Computed values

According to PBE0, LiTiPdIn in F-43m has a calculated min. direct gap of 1.984 eV. According to WC, wurtzite boron arsenide (uniaxial strain ∥ [0001]: -4.5%) has an atomic volume of 13.1 Å³/atom. In experiments on unstrained BAs (F-43m), the volume is 13.63 Å³/atom (diffraction). At the PBEsol level, beta-tellurium trioxide (+1.6% (10-10) biaxial strain, out-of-plane dimension fixed) (remark: without LO-TO splitting) shows a highest Γ-point phonon frequency of 766 1/cm. At the r2SCAN+D3(BJ)-ATM level, CsRb2TlCl4 in I4/mmm shows a directionally averaged hole effective mass (harmonic mean) of 0.728 mₑ and a Γ-point frequency of the computational cell's topmost phonon branch of 154.3 1/cm. According to PET-MAD-S 1.6 (machine-learned potential), La2AgAu in R3m has a frequency of the lowest Γ-point optical mode (negative values denote imaginary frequencies) of 72.14 1/cm. According to PET-OMAD-S (machine-learned potential), LaYAl2In2 in P-3m1, #164 has an elastic stiffness constant C44 of 52.02 GPa, an isotropic Poisson ratio (VRH) of 0.239, a polycrystalline longitudinal sound velocity of 4.324 km/s, a polycrystalline shear wave velocity of 2.533 km/s and a Debye characteristic temperature from elastic data of 289.7 K. At the SCAN level, YVB4 in P6/mmm, #191 shows a formation enthalpy of -0.69 eV/atom. According to r2SCAN, K2NiCl4 in P4/mmm (remark: doubtful) has a directionally averaged hole effective mass (harmonic mean) of 5.441 mₑ. At the MACE-MPA-0 (machine-learned potential) level, NaRbO2 in Imm2, #44 shows a frequency of the lowest Γ-point optical mode (negative values denote imaginary frequencies) of 117.3 1/cm. According to mBEEF, NbZrTi2N4 in Pmm2 (remark: doubtful: it includes the strain energy of another functional's geometry) has a formation enthalpy of -1.56 eV/atom. At the PBEsol level, CuInSn in F-43m shows a Debye characteristic temperature from elastic data of 217.2 K. According to HSE06, Cu3AgCl4 in I-42m, #121 has an a-axis length of 5.611 Å, a lattice parameter c of 11.11 Å, a mass density of 4.181 g/cc, a mean NN distance of 2.393 Å, a shortest Cu–neighbor distance in the first coordination shell of 2.360 Å and a longest Cu bond length in the first coordination shell of 2.371 Å. At the r2SCANh level, Mg2Mn2SeTe3 in P-4m2 (remark: not the ground state) shows a largest atomic spin magnetic moment of 4.520 μB. According to GFN1-xTB (tight binding), hexagonal gallium(III) phosphide has an E − EZB of 7.70 meV/atom. According to PBEsol+DMFT, MoP in P-6m2 (-3% biaxial strain in the (11-20) plane) has a max. long-lived d moment (PM state) of 0.071 μB, an instantaneous d-shell moment (maximum over sites) of 1.706 μB and a quasiparticle mass enhancement 1/Z of 1.089. At the revTPSS level, Al2NP in R3m, #160 (under an applied pressure of 7.5 GPa) shows a calculated band-gap energy of 0.00 eV. According to HSE06, Ti2Pd2GeSi in R3m, #160 (+2.4% (0001) biaxial strain, out-of-plane dimension fixed) has a calculated min. direct gap of 1.556 eV. At the PBEsol level, Ga3SnCN3 in Pm shows an atomic volume of 12.6 Å³/atom. At the r2SCAN level, Sc2AgGa3 in Pmm2 (at 16 GPa) (remark: without LO-TO splitting) shows a highest Γ-point phonon frequency of 305 1/cm. At the HSE06 level, CoIr3Sb4Te4 in R3 (-2.4% biaxial strain in the (0001) plane) shows an atomic volume of 20.8 Å³/atom. At the r2SCAN+D3(BJ) level, Li2H4O2BrI in Pmm2, #25 (remark: without LO-TO splitting) shows a highest Γ-point phonon frequency of 3580 1/cm. At the HSE06 level, AuPd2Sn in P3m1, #156 (lattice fixed to that of AuAg2Sn) shows an electronic density of states near the Fermi level (within about 0.2 eV) of 0.405 states/eV per atom and a Fermi velocity averaged over the Fermi surface of 6.092 10⁵ m/s. According to r2SCAN, K3Cu3As2 in R-3m, #166 has a static k value of 11.3. According to MS0, Ga4NP2As in I-42m (+5.4% shear strain between [110] and [001]) has a calculated band-gap energy of 0.89 eV. At the HSE06 level, MgCN2 (magnesium cyanamide) in R-3m, #166 (uniaxial strain ∥ [0001]: +2%) shows a calculated min. direct gap of 6.013 eV. According to r2SCAN+D3(BJ), ZrSHCl in R3m, #160 (uniaxial strain ∥ [1-100]: +2.4%) has an a-axis length of 3.554 Å, a lattice parameter c of 19.11 Å, a mass density of 3.864 g/cc, a mean NN distance of 2.312 Å, a shortest Cl–neighbor distance in the first coordination shell of 2.632 Å and a longest Cl bond length in the first coordination shell of 2.731 Å. At the HSE06 level, SrYCuS3 in Cmcm, #63 shows a calculated band-gap energy of 2.28 eV. According to PBEsol, Ti3In in I4/mmm, #139 (ε = +2% along [001], all other strain components zero) has a frequency of the lowest Γ-point optical mode (negative values denote imaginary frequencies) of 127.7 1/cm. At the r2SCAN level, ZnNiCu in Imma (on the lattice of MgNiCu) shows a mean NN distance of 2.532 Å and an avg. NN distance at the Zn site (16 neighbors) of 2.872 Å. According to LDA, Ge2SSe2Te in P3m1 has a formation enthalpy of -0.15 eV/atom. At the HSE06 level, Ba2AuAl7 in P-4m2, #115 shows an electronic density of states near the Fermi level (within about 0.2 eV) of 0.302 states/eV per atom. At the PBEsol level, SrCoF6 in R-3m, #166 (ε = +2.25% along [1-100], all other strain components zero) (remark: doubtful; without LO-TO splitting) shows a highest Γ-point phonon frequency of 610 1/cm.